Computed values

| Compound | Space group | measured | Method | Remark | B0 [GPa] |
|---|---|---|---|---|---|
| Ni2SiO4 spinel | - | bulk modulus = 227 GPa (spinel, isothermal, K' fixed at 4) | PBE+D3 | D3 may have made this false | 220 |
| Bi12SiO20 | I23, no. 197 | bulk modulus = 63 GPa (powder, synchrotron X-ray diffraction under pressure) | rev-vdW-DF2 | - | 61 |
| CeCu2Si2 | I4/mmm, no. 139 | bulk modulus = 112 GPa (powder, synchrotron X-ray equation of state in a diamond-anvil cell) | PET-OMat, Reuss's bound at 300 K, on a structure that the potential relaxed and DFT didn't | - | 94 |
| rock-salt BaSe | Fm-3m, no. 225 | bulk modulus = 41.5 GPa | HSE06+D3 | - | 43 |
| hcp Ru | P63/mmc | bulk modulus = 320.8 GPa (300 K) | PBE+D3 | - | 336 |
| calcite-type ZnCO3 | - | bulk modulus = 124 GPa (compression equation of state) | optB86b-vdW | - | 128 |
| KCl | - | bulk modulus = 17.4 GPa (NaCl structure, 298 K, adiabatic) | vdW-DF2 | - | 20 |
| B2 FeAl | - | bulk modulus = 152 GPa | rVV10 | - | 179 |
| layered perovskite Sr2RuO4 | - | - | BLYP | - | 123 |
| eulytine (Bi4Si3O12) | - | - | DFT (r2SCAN) | - | 65 |
| corundum-type Ti2O3 | - | bulk modulus = 207.29 GPa (α-Al2O3 type, 300 K, adiabatic, Hill average of single-crystal constants, ultrasonic pulse) | SCAN | - | 234 |
| rock-salt RbI | - | bulk modulus = 10.6 GPa (300 K) | PET-MAD, Reuss's bound at 300 K, on a structure that the potential relaxed and DFT didn't | - | 9 |